- Pb3CdSnTe5 (R-3m), R3m site ordering, fraction of unlike pairs = 14%: r²SCAN hole eff. mass (directional harmonic avg.) 0.237 m_e, total energy minus that of the R3m configuration in which 29% of pairs are unlike 1.234 meV atom⁻¹
- MgNa2SnS4 (I-4): MGGAC hole eff. mass (directional harmonic avg.) 0.887 m_e
- La2BiAsO4Te2 (Amm2): r²SCAN hole eff. mass (directional harmonic avg.) 0.774 m_e
- C5H10N2Te2 (C2/c): PBEsol hole eff. mass (directional harmonic avg.) 0.987 m_e
- thiourea (CH4N2S) phase VI (Pnma), under 4 GPa: rVV10 hole eff. mass (directional harmonic avg.) 1.601 m_e
- tetragonal SrHfO3 (I4/mcm), +1.5% axial strain in the [110] direction: SCAN+rVV10 (remark: doubtful) hole eff. mass (directional harmonic avg.) 2.195 m_e
- LaCN2Cl (P21/m), -3.6% biaxial strain in the (001) plane: LDA (remark: doubtful) hole eff. mass (directional harmonic avg.) 0.898 m_e
- Sr4Bi2S (I4/mmm): TM hole eff. mass (directional harmonic avg.) 0.186 m_e
- Sb4Ta2O11 (P-1): PBEsol (remark: doubtful) hole eff. mass (directional harmonic avg.) 3.093 m_e
- Nb2SbO7F (Cmmm), (001)-plane biaxial strain: +1.5%: r²SCAN hole eff. mass (directional harmonic avg.) 2.296 m_e, E_strain 8.738 meV atom⁻¹, avg. in-plane stress (+ = tension) 7.958 GPa
- ScPb2TaO6 (P4/mmm), under 8 GPa: PBEsol (remark: doubtful) hole eff. mass (directional harmonic avg.) 0.448 m_e
- LiZnSeH (R-3m): LDA (remark: doubtful: it relaxed to a cell whose proportions differ from the given one's by over 8%) hole eff. mass (directional harmonic avg.) 0.468 m_e
- BaSe2Mo2O11 (Cmc21), (010)-plane biaxial strain: +0.75%: PBEsol (remark: doubtful) hole eff. mass (directional harmonic avg.) 3.839 m_e
- Rb2AgLuF6 (Fm-3m): PBEsol (remark: doubtful) hole eff. mass (directional harmonic avg.) 1.969 m_e
- K2MnS2 (Ibam), +1.5% axial strain in the [100] direction: PBEsol hole eff. mass (directional harmonic avg.) 0.936 m_e, max. atomic spin moment ms 4.059 μB, E_strain 0.277 meV atom⁻¹, uniaxial stress (+ tensile, − compressive) 0.335 GPa; vs lab value: unstrained K2MnS2 (orthorhombic K2MnS2 type, Ibam): ordered moment = 2.279 μB (single crystal, for Mn, 4 K, single-crystal neutron diffraction)
- C4H6N2Te3 (P21/c): mBEEF hole eff. mass (directional harmonic avg.) 1.755 m_e
- K2PdS2 (Cmc21): OFR2 (remark: doubtful) hole eff. mass (directional harmonic avg.) 1.646 m_e
- C6H5BrN2 (P-1): LDA (remark: doubtful) hole eff. mass (directional harmonic avg.) 3.656 m_e
- N (Immm), at 4.5 GPa: vdW-DF-cx (remark: doubtful) hole eff. mass (directional harmonic avg.) 3.453 m_e
- NaScRuH6 (F-43m), same cell size and shape as NaLaRuH6: PBEsol+U+SOC (remark: doubtful) hole eff. mass (directional harmonic avg.) 6.951 m_e
- Sr3V2O8 (C2), -1.6% biaxial strain in the (001) plane: PBEsol (remark: doubtful) hole eff. mass (directional harmonic avg.) 1.886 m_e
- SnGeO3 (R-3), +2% axial strain in the [11-20] direction: rev-vdW-DF2 hole eff. mass (directional harmonic avg.) 0.614 m_e, E_strain 2.804 meV atom⁻¹, uniaxial stress (+ tensile, − compressive) 3.120 GPa
- ordered Cs0.5Rb0.5LaO2 (P-6m2), -1% axial strain in the [1-100] direction: PBEsol hole eff. mass (directional harmonic avg.) 1.520 m_e, median photon energy hν for optical transitions 8.287 eV, E_strain 0.862 meV atom⁻¹, uniaxial stress (+ tensile, − compressive) -1.279 GPa
- Ag3NbSeTe3 (Ima2), Cm site ordering, fraction of unlike pairs = 42%: r²SCAN hole eff. mass (directional harmonic avg.) 0.495 m_e, energy relative to the R3m ordering 2.668 meV atom⁻¹